DFT results

Formula	Space group	System	Method	Remark	Result	experiment
GeS2Se6SiSn2	-	two-dimensional structure	LDA	-	ionization energy 6.16 eV	-
GePt2Si (001)	P21/c, monoclinic	d_slab = 11.0 Å	r²SCAN+rVV10	-	work function 5.03 eV	-
CdF6Pt	R-3, rhombohedral	Ga_{Cd}, site fraction 1/4	PBE	-	substitution energy -0.44 eV	-
AsGaIn3Sb3	Aem2, orthorhombic	-	PET-OMat-S+D3(BJ) (machine-learned potential)	-	shear modulus (Hill average) 21.95 GPa; Young's modulus (Hill average) 56.81 GPa; highest zone-centre vibration of the computed cell 225.7 cm⁻¹; energy of mixing from GaIn3As4 and GaIn3Sb4 in the Pmm2 structure 5.426 meV/atom	-
C2LiNa3O6	Cm, monoclinic	-	PBE	doubtful	hole mass (harmonic mean over directions) 3.018 m_e	-
AlSb (aluminum antimonide)	P3m1, trigonal	Ge_{Al}, site fraction 1/18	LDA	doubtful: it includes the strain energy of another functional's geometry	substitution energy 1.21 eV	-
brucite H2MgO2	P-3m1, trigonal	-	rev-vdW-DF2	doubtful	hole mass (harmonic mean over directions) 1.292 m_e	-
rock-salt titanium nitride (110)	-	d_slab = 5.9 Å	MEAM (force field)	-	surface energy 2.39 J/m2	-
As2In3P (11-20)	P3m1, trigonal	d_slab = 4.3 Å	PBE+D3(BJ)	doubtful: it includes the strain energy of another functional's geometry	surface energy 0.61 J/m2	-
BaHCl (barium hydride chloride)	P4/nmm, tetragonal	(100) surface, d_slab = 11.1 Å	rSCAN	-	electron affinity 1.07 eV	-
Bi2Sb2SeSTe4	-	sheet	PBE	-	theoretical band gap 0.87 eV	-
In (indium)	Fm-3m, cubic	-	PBEsol	-	bulk modulus 44 GPa	In (I4/mmm): bulk modulus 39.6 GPa (isothermal)
TaW (100)	Cmmm, orthorhombic	d_slab = 11.3 Å	vdW-DF	-	theoretical band gap 0.00 eV	-
RuCuAl4	I422	(100) surface, 12.0 Å film	LDA	-	work function 4.13 eV	-
BaSi2 (barium disilicide)	I41/amd, tetragonal	(110) surface, d_slab = 6.6 Å	PBE	-	work function 3.04 eV	-
B3CoMo3	Cmcm, orthorhombic	Pd_{Co}, site fraction 1/6	PBEsol	-	lattice constant a 3.154 Å; lattice constant b 8.421 Å; lattice constant c 10.74 Å; mean distance from the doped site to its 4 nearest neighbours 2.144 Å; change in volume per atom 1.346 %	-
HfO2	P21212	(010) surface, 10.3 Å film	PBEsol	-	theoretical band gap 2.51 eV	HfO2 (phase not stated): band gap 6.0 eV (gate oxide)
CHf5N4	I4/m, tetragonal	-	vdW-DF-cx	doubtful: it includes the strain energy of another functional's geometry	formation energy -1.98 eV/atom	-
CdCl2-type NiI2	R-3m	neutral I vacancy, 24-atom cell	vdW-DF-cx	-	net spin moment of the cell 1 μB; largest spin moment on one atom 1.204 μB	-
PdSi2Ti (100)	Pmn21, orthorhombic	d_slab = 5.9 Å	PBE	-	density of states within about 0.2 eV of the Fermi level 0.680 states/eV per atom	-
CoCl2	P-3m1	sheet, 3 layers	rev-vdW-DF2	doubtful: the gap is so narrow that the bands may be crossed or inverted	theoretical band gap 0.10 eV	CoCl2 (R-3m): band gap 3.9 eV (film, 1 layer, scanning tunnelling spectroscopy at low temperature)
D023 zirconium trialuminide	-	Al_{Zr}⁰, in the aluminum-rich limit, using a cell of 40 atoms	PBEsol	-	formation energy 0.82 eV	-
Bi5Si3	Pm-3m	-	PBE	doubtful: it includes the strain energy of another functional's geometry	energy of mixing from Si and Bi in the Pm-3m structure 268.5 meV/atom	-
GaS (gallium(II) sulfide)	R3m, rhombohedral	two-dimensional structure, 2L	LDA	-	theoretical smallest direct gap 2.039 eV	bulk GaS (P63/mmc): smallest direct gap 3.05 eV
ClINiO8	R3, rhombohedral	-	r2SCAN	-	largest spin moment on one atom 1.658 μB	-
beta-MnNi	-	-	MEAM (force field)	-	volume 11.7 Å³/atom	volume 13.23 Å³/atom (diffraction)
C7Ge3Si2	Cm, monoclinic	-	PET-MAD-S 1.6 (machine-learned potential)	doubtful: the cell and its end members may not have kept one structure	energy of mixing from Si5C7 and Ge5C7 in the Cm structure 27.63 meV/atom	-
As2C2Te	P-3m1, trigonal	-	r²SCAN+D3(BJ)	-	volume 16.3 Å³/atom	-
NbSe4W	Pmmn, orthorhombic	two-dimensional structure, 2L	PBE+D3(BJ)	-	density of states within about 0.2 eV of the Fermi level 0.549 states/eV per atom	-
TiSnS4	P-3m1	Cl substituting for S (next to 3 Sn), 6.25% Cl	PBE+D3(BJ)	-	lattice constant a 3.535 Å; lattice constant c 11.31 Å; mean distance from the doped site to its 3 nearest neighbours 2.702 Å; change in volume per atom -0.137 %	-
AsNb2P	Pc, monoclinic	-	SevenNet-l3i5 (machine-learned potential)	-	formation energy -0.84 eV/atom	-
BiGaZr2 (010)	Amm2, orthorhombic	d_slab = 3.9 Å	PBEsol	-	density of states within about 0.2 eV of the Fermi level 1.310 states/eV per atom	-